DFT (r2SCAN) run on molybdenum mononitride (P63/mmc, no. 194) finished: V/N = 10.0 Å³/atom [measured: MoN (P63mc): volume 10.01 Å³/atom (diffraction)]
r²SCAN+D4 run on AlIn2Sb3 (I4/mmm, no. 139) finished: density of states N(E) averaged over approximately EF ± 0.2 eV = 0.562 states/eV per atom
rev-vdW-DF2 run on magnesium indium sulfide (P63mc, no. 186) finished: theoretical Eg (direct) = 0.551 eV
MS1 run on Ce4CuPt3In2 (Amm2) finished: V/N = 22.2 Å³/atom
DFT (PBEsol) run on Co5WTa2 (Pmmm, no. 47) finished: density of states N(E) averaged over approximately EF ± 0.2 eV = 0.976 states/eV per atom
HSE12s run on C4MnNS5 (C2/c, no. 15), under an applied pressure of 2 GPa finished: theoretical Eg (direct) = 1.778 eV
ωB97X run on Li4NpO5 (I4/m) finished: net magnetization = 0.10 μB per atom
PET-OMat-S (machine-learned potential) run on Pd4Ni3Sn2 (C2/m) (remark: without LO-TO splitting) finished: highest phonon wavenumber at q = 0 (without LO–TO splitting) = 208 1/cm
DFT (r2SCAN) run on Ca2ZrPbO6 (P21/c), on the lattice of Sr2ZrPbO6 finished: ⟨dNN⟩ = 2.197 Å, average distance from the Ca site to its 8 nearest neighbors = 2.654 Å
PBEsol+DMFT run on AlNiO3 (R3c), on the lattice of TiNiO3 finished: largest paramagnetic-state d-shell local moment at long times = 0.887 μB, largest instantaneous d-electron local moment = 1.485 μB, quasiparticle mass enhancement = 3.048
DFT (r2SCAN) run on InFe6Sb (P4/mmm, no. 123) finished: V/N = 14.1 Å³/atom
DFT (PBEsol) run on ordered Pt2Si0.5Ge0.5 (Pmn21, no. 31) finished: V/N = 14.9 Å³/atom
TPSS run on Ni3IrZr2Si4 (P-4m2, no. 115), (001) biaxial strain, ε = +1% finished: density of states N(E) averaged over approximately EF ± 0.2 eV = 0.391 states/eV per atom
RS-DDH run on C2N2O6S2 (C2/c, no. 15) finished: theoretical Eg (direct) = 7.210 eV
DFT (r2SCAN) run on GaFeRuCr (F-43m, no. 216), same cell size and shape as CrRuFeAl finished: density of states N(E) averaged over approximately EF ± 0.2 eV = 0.753 states/eV per atom, Fermi-surface average of vF = 2.124 10⁵ m/s, spin polarization ratio near the Fermi energy = -34.48 %, largest local spin magnetic moment μ_spin = 2.354 μB
PET-OMAD-S (machine-learned potential) run on RbBrCl2 (R-3m, no. 166), biaxially strained by +2% in the (0001) plane, cell otherwise fixed finished: strain energy = 2.078 meV/atom, direction-averaged in-plane stress σip (positive for tension) = 0.529 GPa
TPSSh run on silver dicyanamide (Cmcm, no. 63), under uniaxial strain of -1% in the [001] direction finished: theoretical E_gap = 3.88 eV
PET-MAD-S 1.6 (machine-learned potential) run on rock-salt cadmium selenide, shear strain of +5.4% between the [110] and [001] directions finished: strain energy = 6.052 meV/atom, shear stress σs = 1.572 GPa
SCAN run on Zn7HgS6Se2 (P3m1, no. 156) finished: theoretical Eg (direct) = 1.383 eV
DFT (PBEsol) run on VInF3 (Pm-3m) finished: ΔHf = -2.04 eV atom⁻¹
MEAM (force field) run on CuPt5 (P-62m, no. 189) finished: C44 = 54.36 GPa, Hill-averaged Poisson ratio = 0.383, polycrystalline longitudinal elastic wave velocity vl = 4.148 km/s, polycrystalline transverse sound velocity = 1.807 km/s, Debye temperature from elastic constants = 248.3 K
rev-vdW-DF2 run on ReTiS4 (P-3m1, no. 164) finished: density of states N(E) averaged over approximately EF ± 0.4 eV = 0.631 states/eV per atom, largest local spin magnetic moment μ_spin = 0.000 μB
WC run on hexagonal epsilon-niobium nitride, P = 1.5 GPa, initial space group P63/mmc finished: density of states N(E) averaged over approximately EF ± 0.2 eV = 0.571 states/eV per atom
PET-MAD-S 1.6 (machine-learned potential) run on Ga4AlPAs4 (R3m, no. 160) finished: V/N = 22.3 Å³/atom